Computed values

Formula  Symmetry  Case  Method  Remark  Result  observed
InGa5P5As  P3m1  +2% uniaxial strain along [0001]  revPBE  -  calculated smallest direct gap 0.482 eV  -
Co1 Ni1 O6 Sr2  No. 123  -2.4% isotropic strain within the (100) plane  DFT-PBEsol  -  volume 10.5 Å³ per atom  -
H1 Si3  No. 164  -2% isotropic strain within the (0001) plane  DFT (LDA)  -  calculated band gap 0.78 eV  -
Ge2SbAuTe5  P3m1  -  DFT (LDA)  -  density of states within about 0.2 eV of the Fermi level 0.665 states/eV per atom  -
Mo1 W2  No. 164  +1.5% isotropic strain within the (0001) plane  EAM (force field)  -  lowest optical phonon at the zone centre (negative if imaginary) 137.5 cm⁻¹  -
shandite Co3Sn2S2  -  -0.5% isotropic strain within the (0001) plane  DFT-PBE  -  lattice constant a 5.361 Å; lattice constant c 13.21 Å; density 7.249 g/cm³; mean distance to the nearest neighbour 2.314 Å; shortest distance from Sn to its first shell of neighbours 2.681 Å; longest distance from Sn to its first shell of neighbours 2.888 Å  unstrained Co3Sn2S2 (rhombohedral, R-3m): a = 5.361, c = 13.136 Å (123 K), density 7.23 g/cm³ (calculated from lattice parameters)
TiTa2Nb2N5  R3m  at 4 GPa  revPBE  -  calculated band gap 0.00 eV  -
Zr3Ti3In2C2  Pmmm  -  DFT (LDA)  -  volume 16.3 Å³ per atom  -
OsFe2Si2P10  P-1  -  DFT-PBE  -  net moment 0.00 μB per atom  -
Ru2Cu  P4/mmm  -  DFT-PBEsol  -  volume 14.9 Å³ per atom  -
TeSe3  P4/mmm  -  LAK  -  density of states within about 0.4 eV of the Fermi level 0.543 states/eV per atom  -
zinc-blende Si0.5Ge0.5  No. 216  -1% isotropic strain within the (001) plane  DFT-PBE  without LO-TO splitting  top optical phonon 403 cm⁻¹  Si0.5Ge0.5 (diamond-type random alloy, Fd-3m): highest zone-centre phonon 490 cm⁻¹ (film, 300 K, Raman scattering)
Mg1 O3 Zn2  No. 156  P3m1 atomic arrangement with 33% mixed pairs  DFT-PBEsol  -  energy relative to the P63mc order -0.288 meV/atom  -
ordered HgS0.5Se0.5  No. 115  -  PET-OMAD-S (machine-learned potential)  -  volume 27.0 Å³ per atom  -
PtNi2  C2/m  -  DFT-PBE  -  density of states within about 0.2 eV of the Fermi level 1.582 states/eV per atom; spin polarisation near the Fermi level -71.89 %; largest spin moment on one atom 0.731 μB  -
Pb1 S1 Se1 Zn1  No. 160  -  DFT-PBEsol  -  volume 21.8 Å³ per atom  -
Al1 C2 Pb1 Y6  No. 123  -1% isotropic strain within the (001) plane  DFT (LDA)  -  calculated band gap 0.00 eV  -
S1 Se1 Sn1  -  two-dimensional crystal, uniaxial ε = -2.4% along the shortest lattice translation  PBEsol+SOC  -  calculated smallest direct gap 1.359 eV  -
Sb2 V3  No. 166  +1% isotropic strain within the (0001) plane  DFT-PBE  -  calculated band gap 0.00 eV  unstrained Sb2 V3 (R-3m): band gap 0 eV (a metal, no gap)
wurtzite CdS  -  under biaxial strain of +1.5% in the (0001) plane, other dimensions fixed  PET-OMat-S (machine-learned potential)  -  energy relative to the unstrained cell 4.305 meV/atom; mean in-plane stress, positive in tension 1.710 GPa  -
Cu1 F2  -  two-dimensional crystal  PBE+U  -  net moment 0.33 μB per atom  -
Ge3 Hf3 N8  No. 6  -  optB88-vdW  doubtful  mean electron mass 0.42 electron masses  -
ordered Ge0.75Sn0.25  No. 115  uniaxial strain ε = -1.2% along [110]  DFT (LDA)  -  calculated band gap 0.00 eV  -
Hf2 O8 Ti1 Zr1  No. 3  -  DFT-r2SCAN  -  mean electron mass 0.99 electron masses  -